Calculated properties

BaPd2P2 (P4/mmm) by PET-OMat-S (machine-learned potential) → volume 21.3 Å³/atom
LiNbO3-type magnesium metatitanate (R3c, #161) by HSE06 → volume 10.1 Å³/atom; vs observed: MgTiO3 (R-3): volume 10.26 Å³/atom (diffraction)
ordered Hf₁.₅Ti₀.₅Pd (P4mm, #99), -2.4% biaxial strain in the (001) plane by HSE12s → volume 18.4 Å³/atom
VRu₂Zn (P4/mmm, #123), at 16 GPa by r2SCAN+SOC → volume 12.5 Å³/atom